Simulation summary

compound & symmetry & system & method & remark & VBM depth below vacuum [eV] & measured \\
\hline
(010)-oriented Ba3P4 surface & Fdd2, orthorhombic & t_film = 18.3 Å & PBE+D4 & - & 2.75 & - \\
α-GeS & - & sheet, number of layers: 1 & LDA+SOC & - & 5.16 & GeS (orthorhombic layered, Pnma): ionisation energy 5.74 eV (XPS) \\
SbVC2 & R3m, rhombohedral & sheet, thickness of 2 layers & DFT (PBE) & doubtful & 5.66 & - \\
Ga2AsSb & P3m1 & (11-20) surface, 10.6 Å film & PBE+D3(BJ) & - & 4.79 & - \\